Q: What does r2SCAN meta-GGA give for RuNi2Pt2Pd (P4/mmm) (-1% biaxial strain in the (001) plane)?
A: The density of states N(E) averaged over approximately EF ± 0.2 eV is 1.286 states/eV per atom, the spin polarization P close to the Fermi level is -45.53 % and the largest on-site spin moment is 0.830 Bohr magnetons.

Task: estimate the DFT-LDA result for Cu (No. 225) (-1.5% strain applied along the [001] axis).
Answer: density of states N(E) averaged over approximately EF ± 0.2 eV 0.286 states/eV per atom, mean magnitude of the group velocity on the Fermi surface 11.19 10⁵ m/s, strain-induced change in total energy 0.804 meV per atom and σ_uniaxial (tensile > 0) -1.401 GPa

Task: estimate the GGA-PBEsol result for W2Ti2HfN5 (No. 160).
Answer: density of states N(E) averaged over approximately EF ± 0.2 eV 0.474 states/eV per atom

Q: What does PET-OMAD-S+D3(BJ) (machine-learned potential) give for CsYHgSe3 (Cmcm) (-0.75% uniaxial strain along [010])?
A: The atomic volume is 28.1 A^3/atom.
In experiments on unstrained CsYHgSe3 (Cmcm), the volume is 30.65 Å³/atom (153 K, diffraction).

Task: estimate the PET-OMat-S (machine-learned potential) result for WTa2O8 (No. 8).
Answer: lowest q = 0 optical phonon frequency ν_opt (minus sign if imaginary) 39.73 cm⁻¹

Task: estimate the TASK result for AlCuTe2 (No. 40).
Answer: hole conductivity effective mass (directional harmonic mean) 0.361 mₑ

Task: estimate the MS-B86bl result for Zr3NO (No. 148) (+1.12% shear deformation between [1-100] and [0001]).
Answer: density of states N(E) averaged over approximately EF ± 0.2 eV 0.474 states/eV per atom

Task: estimate the r2SCAN meta-GGA result for RuW2 (No. 139) (remark: doubtful: two programs disagree under PBEsol).
Answer: spectral reflectance at 589 nm 57.37 %, absorption index k at 589 nm 3.484 and absorption index k at 193 nm 3.334

Task: estimate the RPA@r2SCAN result for SnAuCd (No. 216).
Answer: E_f -0.16 eV per atom

Q: What does SCAN give for AlPt2Ti (No. 123) ((001) biaxial strain, ε = -3%)?
A: The density of states N(E) averaged over approximately EF ± 0.2 eV is 0.451 states/eV per atom, the mean magnitude of the group velocity on the Fermi surface is 4.969 10⁵ m/s and the mean in-plane stress σ∥ (positive = tensile) is -8.771 GPa.

Q: What does SCAN+rVV10 give for C8H9NOS (No. 2) (remark: doubtful)?
A: The electron effective mass m* is 3.98 mₑ.

Q: What does DFT-LDA give for Sn4AgAuPd2 (No. 164)?
A: The computed Eg is 0.00 eV.

Task: estimate the BEEF-vdW result for La2RhPt3Ge4 (P-4m2).
Answer: computed Eg 0.00 eV

Q: What does vdW-DF-cx give for Cu5Co6Ga (Cmmm)?
A: The net spin moment is 0.76 μB/atom.

Task: estimate the HSE06 hybrid DFT result for Y2Cr2B3 (C2/m) (on the lattice of Y2Cr2C3).
Answer: density of states N(E) averaged over approximately EF ± 0.2 eV 0.527 states/eV per atom

Q: What does BEEF-vdW give for Mg2ScSbO6 (R3)?
A: The E_f is -2.59 eV per atom.